First-principles data

| formula | space group | system | theory | remark | result | experiment |
|---|---|---|---|---|---|---|
| Zn$_{2}$AlBiO$_{6}$ | R3, #146 | - | PBEsol | doubtful | ε$_{s}$ 16.9 | - |
| Mo$_{4}$CuAl$_{3}$ | P3m1, #156 | - | r2SCAN | - | calculated bandgap energy 0.00 eV | - |
| Cd$_{2}$Zn$_{4}$Se$_{4}$STe | P1, #1 | - | r2SCAN | - | density ρ 5.322 g/cm3; average nearest-neighbor distance 2.458 Å; length of lattice vector a 6.758 Å; unit cell dimension b 7.148 Å; lattice parameter c 7.164 Å; mean nearest-neighbour (NN) distance of cadmium for a coordination number of 4 2.641 Å | - |
| KVCl$_{3}$ | P6$_{3}$/mmc, #194 | - | PBEsol | not the ground state | total magnetic moment per atom 0.48 μB per atom | - |
| CsYZnSe$_{3}$ | Cmcm, #63 | - | r2SCAN | - | mean atomic volume 30.5 Å^3/atom | volume = 29.82 Å³/atom (153 K, diffraction) |
| tetraarsenic triselenide | R$\bar{3}$m, #166 | - | rev-vdW-DF2 | - | incompressibility 48 GPa | - |
| chalcopyrite zinc germanium arsenide | - | 2 GPa | r2SCAN | - | length of lattice vector a 5.622 Å; lattice parameter c 11.10 Å; density ρ 5.449 g/cm3; average nearest-neighbor distance 2.423 Å | ZnGeAs2 (chalcopyrite, I-42d) at ambient pressure: a = 5.672, c = 11.153 Å (298 K), density = 5.32 g/cm³ |
| ordered MgAs$_{0.5}$P$_{3.5}$ | P1, #1 | - | AM05 | - | calculated bandgap energy 0.32 eV | - |
| alane | Immm, #71 | - | r2SCAN+D3(BJ) | - | ΔH$_{f}$ -0.04 eV/atom | AlH3 (R-3c): formation enthalpy = -9.899 kJ/mol (powder, DSC) |
| ordered ZnSi$_{0.5}$Ge$_{0.5}$Se$_{3}$ | R3, #146 | - | rVV10 | - | incompressibility 40 GPa | - |
| SrRu$_{2}$O$_{6}$ | P$\bar{3}$1m, #162 | biaxially strained by -1.5% in the (0001) plane | PBEsol | - | E(ε) − E(0) 4.794 meV per atom; half-trace of the in-plane stress tensor (compression negative) -3.514 GPa | - |
| Sc$_{3}$NiCu$_{2}$ | Cmmm, #65 | biaxially strained by +1.5% in the (001) plane | vdW-DF3-opt2 | - | density of states within about 0.2 eV of the Fermi energy 0.723 states/eV per atom | - |
| ordered CdS$_{0.8}$Se$_{0.2}$ | R3m, #160 | 2 GPa | PBEsol | without LO-TO splitting | ω$_{max}$(Γ) 306 cm⁻¹ | - |
| Cs$_{2}$CaH$_{4}$ | I4/mmm, #139 | - | r2SCAN | - | ε$_{s}$ 7.8 | - |
| Sc2InGaN4 | C2/m | - | PET-OMAD-S+D3(BJ) (machine-learned potential) | - | ΔH$_{f}$ -1.13 eV/atom | - |
| Pb$_{6}$CdSe$_{7}$ | I4/mmm, #139 | - | AM05 | - | calculated bandgap energy 0.60 eV | - |
| gallium(III) nitride | - | biaxially strained by +2% in the (10$\bar{1}$0) plane | HSE06 | - | calculated smallest direct gap 2.883 eV; E(ε) − E(0) 11.42 meV per atom; half-trace of the in-plane stress tensor (compression negative) 7.783 GPa | unstrained GaN (wurtzite, P63mc): band gap = 3.5 eV |
| ordered NaBeAs$_{0.5}$P$_{0.5}$ | Imma, #74 | - | r2SCAN | - | direction-averaged optical dielectric constant 6.986; directionally averaged long-wavelength refractive index 2.643 | - |
| La$_{2}$AsTe | R$\bar{3}$m, #166 | - | vdW-DF3-opt1 | - | lowest zone-center optical phonon frequency (negative if imaginary) 101.3 cm⁻¹ | - |
| InGa$_{3}$NAs$_{3}$ | Pm, #6 | - | LDA | - | ΔH$_{f}$ -0.22 eV/atom | - |
| NiAl$_{7}$ | Fm$\bar{3}$m, #225 | - | PBEsol | without LO-TO splitting | ω$_{max}$(Γ) 388 cm⁻¹ | - |
| Nb$_{2}$W$_{3}$Ta$_{4}$ | P$\bar{3}$m1, #164 | at the lattice parameters of Nb$_{2}$W$_{3}$Mo$_{4}$ | r2SCAN | - | lowest zone-center optical phonon frequency (negative if imaginary) 98.99 cm⁻¹ | - |
| kotulskite (palladium monotelluride) | - | - | rev-vdW-DF2 | - | lowest zone-center optical phonon frequency (negative if imaginary) 85.12 cm⁻¹ | - |
| CsLiZnO$_{2}$ | P3m1, #156 | - | MACE-MPA-0 (machine-learned potential) | - | ΔH$_{f}$ -1.46 eV/atom | - |